Computed values

crystal & space group & case & functional & remark & result & expt. \\
\hline
zinc-blende BP & F-43m & - & B1WC & - & calculated smallest direct gap 4.413 eV & BP (F-43m): smallest direct gap 4.25 eV (film, photo- and electroreflectance) \\
NbRu2In & No. 225 & with the lattice vectors of HfRu2In & r²SCAN & - & density of states within about 0.2 eV of the Fermi level 0.097 states/eV per atom & - \\
fluorite-type PtSn2 & - & - & BEEF-vdW & without LO-TO splitting & highest zone-center phonon 128 cm-1 & - \\
V2In & No. 139 & - & HSE06 & - & density of states within about 0.2 eV of the Fermi level 0.430 states/eV per atom; mean Fermi velocity 5.557 10⁵ m/s; shear modulus (Hill average) 95.99 GPa; Young's modulus (Hill average) 237.3 GPa; elastic constant C11 260.3 GPa; elastic constant C12 126.3 GPa & - \\
TaRuCu2 & I4/mmm & - & PET-MAD-S 1.6 (machine-learned potential) & without LO-TO splitting & highest zone-center phonon 236 cm-1 & - \\
Te2Se & No. 186 & 1.5 GPa & rVV10 & - & calculated band gap 0.16 eV & - \\
Ga2GeTe & No. 122 & - & r2SCAN+D3(BJ) & - & calculated band gap 0.79 eV & - \\
Y3PSe2 & No. 164 & with the lattice vectors of Y3PS2 & MS2 & - & density of states within about 0.2 eV of the Fermi level 0.356 states/eV per atom & - \\
RbTaF6 & Fm-3m & +1% uniaxial strain along [111] & r²SCAN & - & mean electronic relative permittivity 1.656; long-wavelength refractive index (mean over directions) 1.287; birefringence (extraordinary less ordinary index) 0.001 & - \\
Lu2Zr2O7 & No. 227 & with the lattice vectors of La2Zr2O7 & HSE06+BSE & - & refractive index at 589 nm with excitons 2.105 & - \\
TiAl3-type Pd3In & - & 2.5 GPa & PBEsol & - & density of states within about 0.2 eV of the Fermi level 0.429 states/eV per atom; mean Fermi velocity 6.138 10⁵ m/s & - \\
AlSiCN & P3m1 & -2.4% biaxial strain in the (0001) plane & r2SCAN50 & - & calculated smallest direct gap 8.377 eV & - \\
Ru4GeSi & No. 123 & - & PBEsol & - & calculated band gap 0.00 eV & - \\
CuAu-ordered AlGaN2 & No. 115 & - & LDA & - & calculated band gap 2.99 eV & - \\
ZrAuIn & Cmcm & - & rSCAN & doubtful: it includes the strain energy of another functional's geometry & energy relative to the F-43m structure 105.7 meV/atom & - \\
Hf3PbO8 & No. 71 & - & r²SCAN & without LO-TO splitting & highest zone-center phonon 770 cm-1 & - \\
AuGeAs2 & No. 12 & 20 GPa & r²SCAN & - & density of states within about 0.2 eV of the Fermi level 0.300 states/eV per atom & - \\
InGa2PAs2 & No. 156 & - & HSE06 & - & calculated band gap 0.84 eV & - \\
Al2B4N5P & R3 & - & PBEsol & - & static dielectric constant 10.3 & - \\
SrPd3PtAg & R3m & - & PET-OMAD-S (machine-learned potential) & - & formation energy -0.33 eV/atom & - \\
PdNi2Ge4 & No. 166 & - & HSE06 & without LO-TO splitting & highest zone-center phonon 272 cm-1 & - \\
GaAl2B2Sb5 & No. 160 & [0001] axis strained uniaxially by -1.5% & r2SCAN0 & - & volume 24.0 Å³/atom & - \\
alpha-GeTe & R3m & - & AM05 & - & lowest optical phonon at the zone centre (negative if imaginary) 77.87 cm⁻¹ & - \\
Ta3V3N4 & No. 99 & - & WC & - & density of states within about 0.2 eV of the Fermi level 0.470 states/eV per atom & - \\
Ge7Si & No. 8 & +2.25% [100]/[010] shear strain & PBEsol & - & energy relative to the unstrained cell 1.500 meV/atom; shear stress 0.952 GPa & - \\
Ta2Ru3IrAl2 & No. 99 & - & r²SCAN & - & formation energy -0.73 eV/atom & - \\
As2OSeS & No. 1 & - & r2SCAN+D3(BJ) & - & highest zone-centre vibration of the computed cell 738.4 cm⁻¹ & - \\
Cd6HfO8 & No. 225 & - & PBEsol & - & shear modulus (Hill average) 43.65 GPa; Young's modulus (Hill average) 117.4 GPa; elastic constant C11 181.2 GPa; elastic constant C12 97.76 GPa; elastic constant C44 45.00 GPa; Poisson's ratio (Hill average) 0.344 & - \\
Mg2Zr3Cu & No. 123 & - & HSE06 & doubtful: it includes the strain energy of another functional's geometry & formation energy 0.08 eV/atom & - \\
Si6CSn3Ge2 & No. 5 & - & MS2 & doubtful: it includes the strain energy of another functional's geometry & formation energy 0.30 eV/atom & - \\
TaMo6 & No. 166 & under biaxial strain of +2% in the (0001) plane & EAM (force field) & - & energy relative to the unstrained cell 16.48 meV/atom; mean in-plane stress, positive in tension 8.211 GPa & - \\
Al3PSb2 & P3m1 & at 4.5 GPa & HSE06 & - & calculated smallest direct gap 1.149 eV & - \\